{"compound": "monoclinic FeNbO4", "space_group": "P2/c", "observed": "volume 10.82 Å³/atom (diffraction)", "method": "r2SCAN+rVV10", "volume [A^3/atom]": 10.8}
{"compound": "rhombohedral AsH3", "space_group": "#146", "method": "rev-vdW-DF2", "volume [A^3/atom]": 16.9}
{"compound": "tetragonal ThVGe", "space_group": "#129", "method": "DFT (r2SCAN)", "volume [A^3/atom]": 21.6}
{"compound": "Cr5ReB3", "space_group": "Ima2", "method": "DFT (r2SCAN)", "volume [A^3/atom]": 9.7}